Computed values

Within r²SCAN+SOC, B2 LaAg (remark: doubtful: the average over energy may be far from the value at the Fermi level itself, and can even change the other way) is found to have a density of states within about 0.2 eV of the Fermi level of 0.839 states/eV per atom.
Within DFT (r2SCAN), Co₅Zr in P6/mmm, #191 is found to have a lowest optical phonon at the zone centre (negative if imaginary) of -165.7 cm⁻¹.
Within PET-OMat-S+D3(BJ) (machine-learned potential), Be₃Mg₃Se₅Te in P3m1, #156 is found to have a formation energy of -0.8 eV/atom.
C₆H₁₈Br₂N₂Pd in C2/m, #12 was studied in HSE12s, where its theoretical band gap equals 3.8 eV.
Within SevenNet-l3i5 (machine-learned potential), VTiO₄ in I4̄m2, #119 is found to have an elastic constant C11 of 155.0 GPa, an elastic constant C12 of 235.1 GPa, an elastic constant C13 of 113.2 GPa, an elastic constant C33 of 161.5 GPa and an elastic constant C44 of 36.27 GPa.
Sc₄GaC₂Bi in P6̄m2, #187 was studied in DFT (LDA), where its density of states within about 0.2 eV of the Fermi level equals 0.382 states/eV per atom.
Within PET-MAD-S 1.6 (machine-learned potential), HgBaAsF in P4/nmm, #129 (under 4.5 GPa pressure) is found to have a volume of 22 Å³/atom.
AlFe₂Ti in P4/mmm, #123 (-1.5% equibiaxial strain in (100)) was studied in EAM (force field), where its volume equals 14 Å³/atom.
SnTa₄C₂As in P6̄m2, #187 (+1.6% equibiaxial strain in (0001)) was studied in hybrid DFT (HSE06), where its volume equals 15 Å³/atom.
Within hybrid DFT (HSE06), BaSrLa2CoTe2O12 in R3 is found to have an electron effective mass of 0.58 m_e.
C₅H₄N₂O₂ in P2₁/m, #11 (under 1 GPa pressure) was studied in rVV10, where its lowest optical phonon at the zone centre (negative if imaginary) equals 49.45 cm⁻¹.
Ba₃As₂P in P6̄2m, #189 was studied in AM05, where its volume equals 34 Å³/atom.
Within HSE06+D3(BJ), a two-dimensional (2D) nanosheet of In₂ZnO₄ (remark: doubtful: this k-mesh is coarse for a metal) is found to have a work function of 7.0 eV.
Within DFT-PBEsol, chalcopyrite-type ZnSiP₂ (-1.6% equibiaxial strain in (001)) is found to have an electron effective mass of 0.31 m_e. In experiments on unstrained ZnSiP2 (I-42d), the electron mass is 0.4 m_e (single crystal).
Cd₂CaO₃ in Cmmm, #65 was studied in DFT-PBEsol (remark: without LO-TO splitting), where its highest zone-center phonon equals 627 cm-1.
Within PET-MAD-S 1.6+D3(BJ) (machine-learned potential), α-As₂Te₃ in C2/m, #12 (uniaxial [001] strain of +2%) is found to have a volume of 30 Å³/atom. When unstrained As2Te3 (C2/m) is measured, the volume is 28.47 Å³/atom (diffraction).